- h-BN, -3.6% uniaxial strain along [1-100]: GW (G0W0@PBE) calculated E<sub>g</sub> (direct) 5.210 eV [measured: BN (hexagonal layered, P63/mmc): smallest direct gap 6.36 eV (film, 300 K, photocurrent excitation spectroscopy)]
- Bi<sub>3</sub>NbO<sub>7</sub> [C222<sub>1</sub>], +2.4% biaxial strain in the (010) plane, other dimensions held: GW (G0W0@r2SCAN) calculated E<sub>g</sub> (direct) 3.026 eV
- ZnHg3Te4 [Amm2]: HSE06 hybrid DFT calculated E<sub>g</sub> (direct) 0.324 eV
- Al<sub>6</sub>AsP<sub>2</sub>Sb<sub>3</sub> [P3m1]: HSE06 hybrid DFT calculated E<sub>g</sub> (direct) 0.888 eV, directionally averaged hole effective mass (harmonic mean) 0.289 mₑ
- S<sub>2</sub>Si [C2/m]: DFT-LDA calculated E<sub>g</sub> (direct) 0.777 eV
- BaPbSn2O6 [Amm2]: HSE06@PBE calculated E<sub>g</sub> (direct) 2.782 eV
- ordered Pb<sub>2</sub>HgSe<sub>0.5</sub>Te<sub>2.5</sub> [Cm]: LAK calculated E<sub>g</sub> (direct) 1.144 eV
- Li<sub>3</sub>NbO<sub>4</sub> [I-42m]: HSE06 hybrid DFT calculated E<sub>g</sub> (direct) 7.103 eV, directionally averaged hole effective mass (harmonic mean) 1.991 mₑ
- As<sub>7</sub>BGa<sub>6</sub> [R3m]: GW (G0W0@r2SCAN) calculated E<sub>g</sub> (direct) 0.662 eV
- HfGeSi2O8 [P3], -1.6% biaxial strain in the (0001) plane: HSE06@PBE calculated E<sub>g</sub> (direct) 6.505 eV
- C<sub>36</sub>H<sub>30</sub>Te<sub>6</sub> [P-1]: HSE06+D3 calculated E<sub>g</sub> (direct) 1.749 eV
- InN<sub>5</sub>Sc<sub>3</sub>Y [Imm2]: GW (G0W0@HSE06) calculated E<sub>g</sub> (direct) 1.812 eV, median optical transition energy E<sub>med</sub> 6.262 eV
- Cd<sub>2</sub>Cl<sub>6</sub>Mg [C2/m], on the lattice of MgZn2Cl6: vdW-DF2 calculated E<sub>g</sub> (direct) 4.161 eV
- Sb<sub>2</sub>Te<sub>3</sub> [P-3m1], +3% uniaxial strain along [1-100]: PBEsol+D3(BJ) (remark: doubtful: the gap is so narrow that the bands may be crossed or inverted) calculated E<sub>g</sub> (direct) 0.123 eV
- ordered YSc<sub>0.5</sub>Ga<sub>0.5</sub>N<sub>2</sub> [Pmm2]: DFT (PBEsol) calculated E<sub>g</sub> (direct) 0.489 eV
- In<sub>2</sub>MgS<sub>4</sub> [P6<sub>3</sub>mc], -1% uniaxial strain along [1-100]: DFT-LDA calculated E<sub>g</sub> (direct) 0.478 eV